With HSE, we obtain for K3Cu3SeS2 in Cmcm a computed direct band gap of 1.63 eV and a bandgap calculated with spin–orbit coupling (SOC) of 1.62 eV.
With HSE, we obtain for the zirconium tin oxide ZrSnO4 in Pmmm a computed direct band gap of 3.66 eV and a bandgap calculated with spin–orbit coupling (SOC) of 3.67 eV.
Calculations on monoclinic double perovskite La2MgHfO6 with HSE yield a computed direct band gap of 6.19 eV, a bandgap calculated with spin–orbit coupling (SOC) of 6.18 eV, a ρ_calc of 7.29 g cm⁻³ and an energy above the convex hull of competing phases of 14 meV atom⁻¹.
In the lab, AlN (F-43m) shows a smallest direct gap of 5.93 eV (film, spectroscopic ellipsometry). Calculations on zinc-blende aluminum nitride with r2SCAN+rVV10 yield a computed direct band gap of 4.83 eV.
Calculations on Cs2Cu2SiTe4 in Ibam with HSE yield a computed direct band gap of 1.94 eV, a bandgap calculated with spin–orbit coupling (SOC) of 1.70 eV, a ρ_calc of 5.14 g cm⁻³ and an energy above the convex hull of competing phases of 9 meV atom⁻¹.
Calculations on the zinc gallium sulfide ZnGa4S7 in C2 with r²SCAN yield a computed direct band gap of 2.60 eV.
Calculations on the gallium aluminum phosphide GaAl3P4 in P3m1 with HSE yield a computed direct band gap of 2.74 eV, a bandgap calculated with spin–orbit coupling (SOC) of 2.41 eV, a ρ_calc of 2.78 g cm⁻³ and an energy above the convex hull of competing phases of 7 meV atom⁻¹.
With r2SCAN+U, we obtain for SrLaTiMoO6 in Pc a computed direct band gap of 2.03 eV and a bandgap calculated with spin–orbit coupling (SOC) of 1.78 eV.
Calculations on AuGaS2 in Fdd2 with r2SCANh yield a computed direct band gap of 2.98 eV and a ρ_calc of 6.24 g cm⁻³.
With HSE, we obtain for intermetallic K2Ba4Zn5Sn29 in R3m a computed direct band gap of 0.09 eV.
With HSE, we obtain for Y2VO4(AsO4) in I-4m2 a computed direct band gap of 5.06 eV and a bandgap calculated with spin–orbit coupling (SOC) of 5.06 eV.
With HSE, we obtain for the lanthanum cobalt tin antimonide LaCo4Sn3Sb9 in R3 a computed direct band gap of 0.76 eV.